γ-indium monoselenide in R3m, -2% (0001) biaxial strain by PET-OMat-S+D3(BJ) (machine-learned potential) → average lattice thermal conductivity at 300 K 7.174 W/(m K), basal-plane (⊥ c) lattice thermal conductivity at T = 300 K 10.05 W/(m K), lattice contribution to the c-axis thermal conductivity at 300 K 1.427 W/(m K), mean κ_lat of the monoisotopic crystal at T = 300 K 7.319 W/(m K); vs experiment: unstrained InSe (R3m): thermal conductivity 0.76 W/(m K) (along c, 295 K, time-domain thermoreflectance); unstrained InSe (γ, R3m): thermal conductivity 8.5 W/(m K) (in the basal plane), thermal conductivity 0.76 W/(m K) (along c)
Ba1 Li1 N1 in I4mm by DFT (PBEsol) → formation energy 0.00 eV per atom
copper zinc silicon selenide in I-42m by HSE06 hybrid DFT → average volume per atom 21.5 Å³ per atom
I4 K1 Rb3 in Cmmm by r2SCAN meta-GGA → unit-cell parameter a 10.37 Å, lattice constant b 14.65 Å, c 5.179 Å, crystal density 3.391 g/cc, average nearest-neighbor distance 3.635 Å, mean Rb–neighbor distance (6 nearest neighbors) 3.683 Å
Ag2 Ca2 F2 Se1 Te1 in P4mm by optB88-vdW (remark: doubtful: it includes the strain energy of another functional's geometry) → formation energy -2.06 eV per atom
Bi1 Ir1 Te1 in Pca2₁ by r2SCAN meta-GGA → calculated minimum direct band gap 0.717 eV
Bi1 K2 S3 Se1 Y1 in Pm by r2SCAN meta-GGA → calculated minimum direct band gap 2.536 eV
Ge2 Pd1 Rh1 Y1 in I-4m2 by DFT-LDA → average volume per atom 16.9 Å³ per atom
Bi2 S6 Sb1 Sc1 in P1 by r2SCAN meta-GGA → crystal density 4.874 g/cc, average nearest-neighbor distance 2.552 Å, unit-cell parameter a 8.099 Å, lattice constant b 8.126 Å, c 8.152 Å, mean Bi–neighbor distance (6 nearest neighbors) 2.867 Å
Al2 Co1 Mo1 in P4/mmm by SevenNet-l3i5 (machine-learned potential) (remark: not the ground state; doubtful: it relaxed to a cell whose proportions differ from the given one's by over 8%) → average volume per atom 13.7 Å³ per atom
As1 Ba1 N4 P1 in Cc by DFT (PBEsol) → calculated minimum direct band gap 2.625 eV
Au1 Ga1 Se2 in P1, in the unit cell of AuGaTe₂ by rVV10 → lowest optical phonon frequency at Γ (imaginary shown as negative) 45.73 1/cm
Au4 In1 La1 Zn1 in I-4m2 by SevenNet-l3i5 (machine-learned potential) (remark: without LO-TO splitting) → highest Γ-point phonon frequency 199 1/cm
C1 N1 Ta1 Ti1 in P31m, in the unit cell of VTaCN by HSEsol → calculated bandgap 0.00 eV
Mg3HfTi2Ir3Ga3 in Imm2 by PBEsol+DMFT → calculated bandgap 1.08 eV
Ge7 Si3 Sn2 in P3m1 by r²SCAN+SOC → average volume per atom 24.0 Å³ per atom
As1 B2 In4 N4 P1 in Cm, in the unit cell of Ga₄B₂N₄AsP by DFT (PBEsol) (remark: doubtful: the gap is so narrow that the bands may be crossed or inverted) → calculated minimum direct band gap 0.121 eV
Al4P2AsSb in P-42m by DFT-LDA (remark: without LO-TO splitting) → highest Γ-point phonon frequency 403 1/cm
Li1 Na2 O4 Ta1 in Cm by DFT-LDA → average volume per atom 10.8 Å³ per atom
Ga1 In5 P5 Sb1 in Pmm2 by DFT (PBEsol) → lowest optical phonon frequency at Γ (imaginary shown as negative) 32.40 1/cm, average lattice thermal conductivity at 300 K 11.43 W/(m K), mean κ_lat of the monoisotopic crystal at T = 300 K 11.51 W/(m K)
Ga2 N3 Sc1 in Imm2 by HSE06 hybrid DFT → calculated bandgap 3.63 eV
SrCdSbH in P3m1 by DFT (PBEsol) (remark: without LO-TO splitting) → highest Γ-point phonon frequency 1159 1/cm
Mg1 O2 Zn1 in P-4m2, -4.5% (001) biaxial strain by MS2 → calculated minimum direct band gap 1.718 eV; vs experiment: Mg1 O2 Zn1 (alloy, P63mc): band gap 4.5 eV (film)
Mo5 Nb2 W1 in I4/mmm by BEEF-vdW → average volume per atom 16.4 Å³ per atom
Pb1 Ta1 Ti2 in P4/mmm by r2SCAN meta-GGA → elastic stiffness c13 88.24 GPa, elastic stiffness c33 201.6 GPa, elastic stiffness c44 78.13 GPa, Poisson's ratio (Hill) 0.297, polycrystalline longitudinal elastic wave velocity vl 4.449 km/s, isotropic aggregate VS 2.389 km/s
NbVBr6 in I4/mmm by r2SCAN meta-GGA → magnetic moment 0.00 μB/atom
B2 CoFe, -2% (111) biaxial strain by PET-OMat-S (machine-learned potential) → average volume per atom 11.2 Å³ per atom; vs experiment: unstrained CoFe (Pm-3m): volume 11.66 Å³/atom (diffraction)
Zr2MoRu in Fm-3m by r2SCAN meta-GGA → average volume per atom 17.8 Å³ per atom
Li3 Te1 in Pm-3m by optB86b-vdW (remark: doubtful) → Fermi velocity averaged over the Fermi surface 7.491 10⁵ m/s
Hf2 O6 Zr1 in Cm by r2SCAN meta-GGA → mean distance between the Hf site and its first-shell neighbors 2.040 Å
Be2CdZn2S5 in R3m, at 8 GPa by DFT (PBEsol) → lowest optical phonon frequency at Γ (imaginary shown as negative) 35.10 1/cm, average ε∞ 6.034, mean long-wavelength refractive index 2.457, optical birefringence (extraordinary minus ordinary) 0.100
rock-salt zirconium carbide in Fm-3m, ε_[111] = -2%, uniaxial by r2SCAN meta-GGA (remark: without LO-TO splitting) → highest Γ-point phonon frequency 421 1/cm; vs experiment: unstrained ZrC (Fm-3m): zone-centre TO phonon 13 THz, or 434 cm⁻¹ (zone-centre optical mode, TO and LO not distinguished)